K2HF in P4/mmm, tetragonal, Ba replacing K (next to 4 F and 2 H), 1 in every 16 substituted by r2SCAN => substitutional energy 0.97 eV
Mg3La3IrPd2 in P-62m, hexagonal, (10-10) slab, film thickness 6.5 Å by v2-sregTM => electron work function 2.97 eV
Ga6PAs5 in Pmm2, orthorhombic by r2SCAN => computed max. energy gap near E_F 1.146 eV, computed energy gap between occupied and unoccupied states 1.146 eV
Sc3P2 in Pnma, orthorhombic, (010) slab, film thickness 5.6 Å by WC => electron work function 3.07 eV
HgTeSe2 in C2/m, monoclinic, two-dimensional crystal, 3 monolayers by LDA => computed lowest direct bandgap 0.559 eV
ordered Mg0.25Cd0.25Zn0.5Se in Cm, monoclinic, (010) slab, film thickness 4.1 Å by PBEsol => ionization energy 5.91 eV
Rb2ReFCl5 in I4mm, tetragonal, Se replacing Cl (site 1 of 2), 1 in every 20 substituted by PBEsol => total spin magnetic moment of the cell 9 Bohr magnetons, largest atomic spin magnetic moment 1.497 Bohr magnetons
Nb2CoAl3, thin film exposing the (10-10) face, film thickness ~13 Å, plane indexed on the ordered lattice, Ru replacing the outermost Al atoms by optB88-vdW => N(E) within ~0.2 eV of E_F 0.956 states/eV per atom
Y2Pt3CuGe4 in C222, orthorhombic, Ir replacing Pt (4-fold site), 1 in every 9 substituted by HSE06 => N(E) within ~0.4 eV of E_F 0.349 states/eV per atom
ZnTe in P63mc, (10-10) surface, 3.7 Å film by r2SCAN => mean nearest-neighbour distance 2.569 angstrom, slab thickness d between the centres of the outermost atoms 2.492 angstrom, separation of the closest pair of atoms 2.567 angstrom
Sr2PtNSb in P4/mmm, tetragonal, Y replacing Sr, 1 in every 12 substituted by LDA => N(E) within ~0.4 eV of E_F 0.343 states/eV per atom
YFeC in P42/mmc, tetragonal, Zn replacing Fe, 1 in every 8 substituted by PBEsol+DMFT => maximum dynamically screened moment of a d shell in the paramagnetic state 1.666 Bohr magnetons, maximum equal-time d-shell moment 2.221 Bohr magnetons
RuFeIrSi in F-43m, cubic, (110) slab, film thickness 4.2 Å by PBEsol+DMFT => maximum dynamically screened moment of a d shell in the paramagnetic state 2.817 Bohr magnetons, maximum equal-time d-shell moment 2.978 Bohr magnetons
K2AsHF6 in P1 by DSH => computed max. energy gap near E_F 10.15 eV, computed energy gap between occupied and unoccupied states 10.15 eV
Ga4AlN2P3 in R3m, rhombohedral, (11-20) slab, film thickness 3.6 Å by HSE06 (remark: doubtful: it includes the strain energy of another functional's geometry) => surface energy γ 0.38 J/m²
Cu3P2O8 in R3, rhombohedral by r²SCAN+rVV10 (remark: not the ground state) => largest atomic spin magnetic moment 0.700 Bohr magnetons [lab value: Cu3P2O8 (P-1): ordered moment 0.68 μB (for Cu)]
TaPt2S2Se4 in P3m1, trigonal, neutral Ta antisite on the Pt site (next to 3 S and 3 Se), 36-atom cell, chemical potentials of the pure elements by LDA (remark: doubtful: it includes the strain energy of another functional's geometry) => E_form -0.67 eV
Cd3Zn2S3Se2 in Imm2, neutral Cd vacancy (next to 2 S and 2 Se), 30-atom cell by PBEsol => computed max. energy gap near E_F 1.014 eV, computed energy gap between occupied and unoccupied states 1.014 eV
C40 NbSi2 in P6422, Cr substituting for Nb, 16.7% Cr by PBEsol => N(E) within ~0.4 eV of E_F 0.366 states/eV per atom
NbW2MoS8 in Imm2, orthorhombic by GFN1-xTB (tight binding) => N(E) within ~0.4 eV of E_F 0.393 states/eV per atom
ordered In0.25Ga0.75N in Pmm2, orthorhombic, neutral N vacancy (next to 2 Ga and 2 In), 32-atom cell, chemical potentials of the pure elements by MACE-MPA-0 (machine-learned potential) => E_form 1.86 eV
In7P3As4 in Imm2, orthorhombic, neutral H interstitial, simulation box of 28 atoms by HSE06 => computed max. energy gap near E_F 0.703 eV, computed energy gap between occupied and unoccupied states 0.000 eV
KBaBi, thin film exposing the (11-20) face, ≈12-Å-thick layer by EV93 => electron work function 2.25 eV
FePt2 in I41/amd, tetragonal, (001) slab, film thickness 17.2 Å by HSE06 (remark: doubtful: the cells may be in different spin or electronic states, so their differences needn't come from the stated change) => electron work function 4.91 eV
Li2AlPt3Pd6 in C2/m, monoclinic by HSE06 => computed bandgap energy 0.00 eV
Nb2CuAl3 in R-3m, rhombohedral, Si replacing Al, 1 in every 12 substituted by PBEsol (remark: doubtful) => substitutional energy -0.19 eV
ZrS3 in P21/m, monoclinic, C replacing S (site 1 of 3), 1 in every 24 substituted by vdW-DF-C09 (remark: doubtful: it includes the strain energy of another functional's geometry) => substitutional energy 4.59 eV
Zr6RuSe2 in P-62m, hexagonal by HSE06 => N(E) within ~0.4 eV of E_F 0.556 states/eV per atom, VRH shear modulus G 67.11 GPa, E_VRH 171.8 GPa, elastic tensor component C11 208.6 GPa, elastic tensor component C12 81.29 GPa, elastic tensor component C13 98.51 GPa
FrSnTe3 in P-1, triclinic, (001) slab, film thickness 7.1 Å by HSEsol => ionization energy 3.88 eV
PuRh3 in Pm-3m, (111) surface, 6.8 Å film by rev-vdW-DF2 => electron work function 4.16 eV
Ti3TaAl2C2 in P3m1, (11-20) surface, 7.6 Å film by SG4 => N(E) within ~0.2 eV of E_F 0.684 states/eV per atom
GaB2As2Sb in Imm2, orthorhombic, (100) slab, film thickness 5.3 Å by LDA => computed bandgap energy 0.00 eV